NiO (nickel oxide) (space group No. 166) | AK13 | largest spin moment on one atom 1.519 μB [measured: ordered moment = 1.8 μB (NaCl type, rhombohedrally distorted, for Ni)]
Cu$_{2}$FeSiSe$_{4}$ (space group No. 42) | BEEF-vdW | largest spin moment on one atom 3.073 μB
ZrMoO$_{4}$ (zirconium molybdenum oxide) (space group No. 141) | r²SCAN+rVV10 | largest spin moment on one atom 1.437 μB
MnPtSe$_{2}$S$_{2}$ (space group No. 10) | PBE0-1/3 (remark: not the ground state) | largest spin moment on one atom 3.749 μB
Pb$_{2}$FeTaO$_{6}$ (lead iron tantalum oxide) (space group No. 87), (1 0 0) surface plane, 8.4 Å film | DFT-r2SCAN (remark: not the ground state) | largest spin moment on one atom 4.041 μB
Mg5VO6 (space group C2/m) | DFT-HSE06 | largest spin moment on one atom 2.631 μB
Pu2O2S (space group P-3m1) | PBEsol+SOC | largest spin moment on one atom 4.550 μB | largest orbital moment on one atom, in size 2.120 μB
CaInVF$_{6}$ (calcium indium vanadium fluoride) (space group No. 149) | PBEsol+U | largest spin moment on one atom 1.881 μB
Rb$_{4}$IrO$_{4}$ (rubidium iridium oxide) (space group No. 12), (0 1 0) surface plane, 12.9 Å film | DFT-r2SCAN (remark: doubtful: two programs disagree under PBEsol) | largest spin moment on one atom 1.345 μB
Ni2VPO7 (space group Cm) | HLE17 | largest spin moment on one atom 1.631 μB
Na$_{2}$NiSnO$_{4}$ (sodium nickel tin oxide) (space group No. 10) | DFT (LDA) | largest spin moment on one atom 1.499 μB
RbMoPO5Cl (space group P4/nmm) | DFT (LDA) | largest spin moment on one atom 0.759 μB [measured: ordered moment = 0.53 μB (for Mo, 1.5 K, neutron powder diffraction)]
KFeCl4 (space group P21/c), (001) surface, 9.7 Å film | DFT-PBEsol | largest spin moment on one atom 3.694 μB
CaB$_{2}$S$_{4}$ (space group No. 9), neutral boron antisite on the sulfur site ($\mathrm{B_{S}}$) (site 2 of 4), 42-atom cell | r²SCAN+D4 (remark: doubtful: the result may have an error that comes from the set-up or the analysis) | largest spin moment on one atom 0.232 μB
Pb4SSe3 (space group Pmm2), neutral Pb vacancy (site 1 of 3), 32-atom cell | DFT-r2SCAN | largest spin moment on one atom 0.000 μB
perovskite YTiO$_{3}$ (space group No. 62) | DFT-HSE06 (remark: doubtful: differences from other cells or methods may come from unequal k-meshes, smearings or other settings) | largest spin moment on one atom 0.844 μB [measured: ordered moment = 0.77 μB (powder, for Ti, low temperature, neutron diffraction)]
(0 1 0) monoclinic La$_{2}$MnNiO$_{6}$ surface, 5.4 Å film | HSEsol | largest spin moment on one atom 2.679 μB
KCoCl$_{3}$ (potassium cobalt chloride), (10$\bar{1}$0) slab, about 12 Å thick (on the ordered crystal's own axes) | HISS | largest spin moment on one atom 2.701 μB
EuFe$_{4}$Sb$_{12}$ (europium iron antimonide) (space group No. 204), manganese dopant on an iron site ($\mathrm{Mn_{Fe}}$), 1 in 8 | DFT-r2SCAN (remark: not the ground state; doubtful) | largest spin moment on one atom 6.978 μB
NaTl$_{2}$CrCl$_{6}$ (sodium thallium chromium chloride) (space group No. 164), (10$\bar{1}$0) surface plane, 11.9 Å film | HSE12s | largest spin moment on one atom 2.902 μB
alpha-TeVO4 (space group P21/c), (001) surface, 6.0 Å film | r²SCAN+rVV10 | largest spin moment on one atom 0.762 μB
Cs$_{2}$CdNiF$_{6}$ (cesium cadmium nickel fluoride) (space group No. 225) | B1WC (remark: not the ground state) | largest spin moment on one atom 1.758 μB
Ba$_{3}$NiO$_{4}$ (barium nickel oxide) (space group No. 167), manganese dopant on a nickel site ($\mathrm{Mn_{Ni}}$), 1 in 4 | DFT-r2SCAN (remark: doubtful) | largest spin moment on one atom 3.792 μB
ScZnCrO4 (space group Imma) | LDA+U | largest spin moment on one atom 2.769 μB